{"formula": "IrRhNiW", "sg": "I-4m2", "xc": "r2SCAN meta-GGA", "shear modulus [GPa]": 146, "Young's modulus [GPa]": 379, "Poisson's ratio σ": 0.30, "crystal density [g/cc]": 16.5, "incompressibility K [GPa]": 316, "universal anisotropy index A^U": 0.57}
{"formula": "Sn2IrRhBa", "sg": "P4/nmm", "xc": "r2SCAN meta-GGA", "shear modulus [GPa]": 25.1, "Young's modulus [GPa]": 69.5, "Poisson's ratio σ": 0.38, "crystal density [g/cc]": 9.54, "incompressibility K [GPa]": 99.1, "universal anisotropy index A^U": 0.54}
{"formula": "AgBiW2O8", "sg": "I-4", "xc": "r2SCAN meta-GGA", "shear modulus [GPa]": 27.8, "Young's modulus [GPa]": 75.5, "Poisson's ratio σ": 0.36, "crystal density [g/cc]": 8.34, "incompressibility K [GPa]": 89.5, "universal anisotropy index A^U": 0.70}
{"formula": "Sb4O5Br2", "sg": "P21/c", "xc": "r2SCAN meta-GGA", "shear modulus [GPa]": 17.0, "Young's modulus [GPa]": 43.3, "Poisson's ratio σ": 0.28, "crystal density [g/cc]": 5.18, "incompressibility K [GPa]": 29.8, "universal anisotropy index A^U": 2.0}
{"formula": "BaMg11Au", "sg": "C2/m", "xc": "r2SCAN meta-GGA", "shear modulus [GPa]": 21.1, "Young's modulus [GPa]": 53.5, "Poisson's ratio σ": 0.27, "crystal density [g/cc]": 3.18, "incompressibility K [GPa]": 38.6, "universal anisotropy index A^U": 0.94}
{"formula": "C19H16O2", "sg": "P-1", "xc": "r2SCAN+rVV10", "shear modulus [GPa]": 4.9, "Young's modulus [GPa]": 13.0, "Poisson's ratio σ": 0.32, "crystal density [g/cc]": 1.35, "incompressibility K [GPa]": 12.1, "universal anisotropy index A^U": 4.9}
{"formula": "SnBeAg2Se4", "sg": "I-42m", "xc": "r2SCAN+rVV10", "shear modulus [GPa]": 17.2, "Young's modulus [GPa]": 47.1, "Poisson's ratio σ": 0.37, "crystal density [g/cc]": 5.68, "incompressibility K [GPa]": 59.0, "universal anisotropy index A^U": 1.1}
{"formula": "ZrCoRuIn", "sg": "F-43m", "xc": "r2SCAN meta-GGA", "shear modulus [GPa]": 85.1, "Young's modulus [GPa]": 216, "Poisson's ratio σ": 0.27, "crystal density [g/cc]": 9.39, "incompressibility K [GPa]": 154, "universal anisotropy index A^U": 0.07}
{"formula": "Zn3PtY3Si2", "sg": "P-62m", "xc": "r2SCAN meta-GGA", "shear modulus [GPa]": 50.6, "Young's modulus [GPa]": 129, "Poisson's ratio σ": 0.27, "crystal density [g/cc]": 6.85, "incompressibility K [GPa]": 91.0, "universal anisotropy index A^U": 1.7}
{"formula": "Ru5Rh", "sg": "Cm", "xc": "r2SCAN meta-GGA", "shear modulus [GPa]": 191, "Young's modulus [GPa]": 480, "Poisson's ratio σ": 0.26, "crystal density [g/cc]": 12.5, "incompressibility K [GPa]": 330, "universal anisotropy index A^U": 0.06}
{"formula": "Gd2SCl4", "sg": "C2/c", "xc": "r2SCAN meta-GGA", "shear modulus [GPa]": 22.4, "Young's modulus [GPa]": 58.8, "Poisson's ratio σ": 0.31, "crystal density [g/cc]": 4.85, "incompressibility K [GPa]": 50.0, "universal anisotropy index A^U": 1.0}
{"formula": "Ir5W4Ta", "sg": "P4/mmm", "xc": "r2SCAN meta-GGA", "shear modulus [GPa]": 189, "Young's modulus [GPa]": 481, "Poisson's ratio σ": 0.27, "crystal density [g/cc]": 20.7, "incompressibility K [GPa]": 346, "universal anisotropy index A^U": 0.72}
{"formula": "La6Sb3As2P", "sg": "C2/m", "xc": "r2SCAN+rVV10", "shear modulus [GPa]": 38.5, "Young's modulus [GPa]": 96.3, "Poisson's ratio σ": 0.25, "crystal density [g/cc]": 6.02, "incompressibility K [GPa]": 64.6, "universal anisotropy index A^U": 1.1}
{"formula": "Ag2Te", "sg": "P-3m1", "xc": "r2SCAN+rVV10", "shear modulus [GPa]": 9.7, "Young's modulus [GPa]": 26.9, "Poisson's ratio σ": 0.39, "crystal density [g/cc]": 8.07, "incompressibility K [GPa]": 32.5, "universal anisotropy index A^U": 17, "measured": "Ag2Te (P21/c): density 8.318 g/cm³ (artificial material, specific gravity); Ag2Te (monoclinic beta-Ag2Te, P21/c): bulk modulus 66.48 GPa (powder, 300 K, high-pressure XRD)"}
{"formula": "GdOCl", "sg": "P4/nmm", "xc": "r2SCAN meta-GGA", "shear modulus [GPa]": 39.4, "Young's modulus [GPa]": 102, "Poisson's ratio σ": 0.29, "crystal density [g/cc]": 6.62, "incompressibility K [GPa]": 76.4, "universal anisotropy index A^U": 1.0}
{"formula": "Zn6IrCa2", "sg": "P-3m1", "xc": "r2SCAN meta-GGA", "shear modulus [GPa]": 27.5, "Young's modulus [GPa]": 73.5, "Poisson's ratio σ": 0.34, "crystal density [g/cc]": 6.91, "incompressibility K [GPa]": 75.5, "universal anisotropy index A^U": 2.7}
{"formula": "Sn2Co", "sg": "I4/mcm", "xc": "r2SCAN meta-GGA", "shear modulus [GPa]": 66.1, "Young's modulus [GPa]": 164, "Poisson's ratio σ": 0.24, "crystal density [g/cc]": 9.04, "incompressibility K [GPa]": 104, "universal anisotropy index A^U": 0.19}
{"formula": "Cr4AlTe8", "sg": "F-43m", "xc": "r2SCAN+rVV10", "shear modulus [GPa]": 15.1, "Young's modulus [GPa]": 40.6, "Poisson's ratio σ": 0.34, "crystal density [g/cc]": 5.88, "incompressibility K [GPa]": 43.7, "universal anisotropy index A^U": 0.01}
{"formula": "BaSr3Al8", "sg": "R3m", "xc": "r2SCAN meta-GGA", "shear modulus [GPa]": 37.3, "Young's modulus [GPa]": 89.4, "Poisson's ratio σ": 0.20, "crystal density [g/cc]": 3.55, "incompressibility K [GPa]": 49.3, "universal anisotropy index A^U": 0.00}
{"formula": "YMgPdAu", "sg": "F-43m", "xc": "r2SCAN meta-GGA", "shear modulus [GPa]": 16.1, "Young's modulus [GPa]": 45.8, "Poisson's ratio σ": 0.42, "crystal density [g/cc]": 8.76, "incompressibility K [GPa]": 93.5, "universal anisotropy index A^U": 0.51}
{"formula": "Al2GaRh2NiTi3", "sg": "Amm2", "xc": "r2SCAN meta-GGA", "shear modulus [GPa]": 82.4, "Young's modulus [GPa]": 213, "Poisson's ratio σ": 0.29, "crystal density [g/cc]": 6.74, "incompressibility K [GPa]": 170, "universal anisotropy index A^U": 0.07}
{"formula": "PdRhCoTa", "sg": "Pmmm", "xc": "r2SCAN meta-GGA", "shear modulus [GPa]": 123, "Young's modulus [GPa]": 314, "Poisson's ratio σ": 0.28, "crystal density [g/cc]": 13.3, "incompressibility K [GPa]": 235, "universal anisotropy index A^U": 0.53}
{"formula": "YLaS3", "sg": "Pnma", "xc": "r2SCAN+rVV10", "shear modulus [GPa]": 30.1, "Young's modulus [GPa]": 79.3, "Poisson's ratio σ": 0.32, "crystal density [g/cc]": 4.29, "incompressibility K [GPa]": 69.3, "universal anisotropy index A^U": 0.51}
{"formula": "Hg3SeS2", "sg": "Cc", "xc": "r2SCAN+rVV10", "shear modulus [GPa]": 12.8, "Young's modulus [GPa]": 35.8, "Poisson's ratio σ": 0.40, "crystal density [g/cc]": 7.73, "incompressibility K [GPa]": 58.7, "universal anisotropy index A^U": 1.7}
{"formula": "Sc6SbAs2Se3", "sg": "C2/m", "xc": "r2SCAN meta-GGA", "shear modulus [GPa]": 53.6, "Young's modulus [GPa]": 132, "Poisson's ratio σ": 0.23, "crystal density [g/cc]": 5.05, "incompressibility K [GPa]": 82.3, "universal anisotropy index A^U": 0.45}
{"formula": "CoLaN3", "sg": "P-1", "xc": "r2SCAN meta-GGA", "shear modulus [GPa]": 37.5, "Young's modulus [GPa]": 96.1, "Poisson's ratio σ": 0.28, "crystal density [g/cc]": 5.84, "incompressibility K [GPa]": 58.1, "universal anisotropy index A^U": 2.9}
{"formula": "NbZrO4", "sg": "I41md", "xc": "r2SCAN meta-GGA", "shear modulus [GPa]": 84.9, "Young's modulus [GPa]": 226, "Poisson's ratio σ": 0.33, "crystal density [g/cc]": 5.54, "incompressibility K [GPa]": 222, "universal anisotropy index A^U": 1.9}
{"formula": "Mg4P6N12Se", "sg": "I-43m", "xc": "r2SCAN meta-GGA", "shear modulus [GPa]": 76.7, "Young's modulus [GPa]": 197, "Poisson's ratio σ": 0.28, "crystal density [g/cc]": 3.04, "incompressibility K [GPa]": 152, "universal anisotropy index A^U": 0.30}
{"formula": "Ba5Pt2Zn5", "sg": "C2/m", "xc": "r2SCAN meta-GGA", "shear modulus [GPa]": 12.6, "Young's modulus [GPa]": 32.7, "Poisson's ratio σ": 0.29, "crystal density [g/cc]": 6.22, "incompressibility K [GPa]": 25.9, "universal anisotropy index A^U": 0.27}
{"formula": "GaRhZrMg", "sg": "F-43m", "xc": "r2SCAN meta-GGA", "shear modulus [GPa]": 39.9, "Young's modulus [GPa]": 108, "Poisson's ratio σ": 0.36, "crystal density [g/cc]": 7.04, "incompressibility K [GPa]": 124, "universal anisotropy index A^U": 1.5}
{"formula": "AlGa2Nb", "sg": "I-4m2", "xc": "r2SCAN meta-GGA", "shear modulus [GPa]": 106, "Young's modulus [GPa]": 254, "Poisson's ratio σ": 0.19, "crystal density [g/cc]": 6.87, "incompressibility K [GPa]": 138, "universal anisotropy index A^U": 0.20}
{"formula": "Ba2Ga2Ge2P", "sg": "C2/m", "xc": "r2SCAN meta-GGA", "shear modulus [GPa]": 25.1, "Young's modulus [GPa]": 63.5, "Poisson's ratio σ": 0.27, "crystal density [g/cc]": 5.48, "incompressibility K [GPa]": 44.4, "universal anisotropy index A^U": 1.4}